Ge₃SeTe₂ [P3m1], (11-20) slab, 4.1 Å film
functional: hybrid DFT (HSE06)
calculated minimum direct band gap: 1.515 eV

Hf2Pt2AlSb [I-42d]
functional: DFT (r2SCAN)
calculated minimum direct band gap: 1.148 eV

CaBiO₂Cl [P2₁/m], (110) slab, 10.2 Å film
functional: hybrid DFT (HSE06)
calculated minimum direct band gap: 4.325 eV

BaNCOI [Pnma]
functional: HSE12s
calculated minimum direct band gap: 5.639 eV

BaCuPS₄ [I-4], (100) slab, 10.1 Å film
functional: hybrid DFT (HSE06)
calculated minimum direct band gap: 3.359 eV

Nb3VN4 [P3m1], (11-20) surface, 4.7 Å film
functional: HSE12+SOC
remark: doubtful
calculated minimum direct band gap: 0.691 eV

Pb2Sn2HgS5 [Cm], (010) surface, 8.3 Å film
functional: HISS+SOC
calculated minimum direct band gap: 2.004 eV

GeSiO4 [Cmmm], (010) surface, 12.3 Å film
functional: hybrid DFT (HSE06)
calculated minimum direct band gap: 4.487 eV

gallium tantalate (GaTaO₄) [Pbcn], (010) slab, 17.4 Å film
functional: hybrid DFT (HSE06)
calculated minimum direct band gap: 4.723 eV

lithium metaplumbate (Li₂PbO₃) [C2/c], (010) slab, 9.3 Å film
functional: HSEsol
calculated minimum direct band gap: 2.841 eV

La2Ni2AsP [P-6m2], (11-20) surface, 8.1 Å film
functional: GAM
remark: doubtful: the gap is so narrow that the bands may be crossed or inverted
calculated minimum direct band gap: 0.161 eV

alpha-CuAlBr4 [P-42c], (101) surface, 5.0 Å film
functional: DFT (r2SCAN)
calculated minimum direct band gap: 3.341 eV
measured: bulk CuAlBr4 (P-42c): optical gap 4.39 eV (powder, diffuse reflectance onset)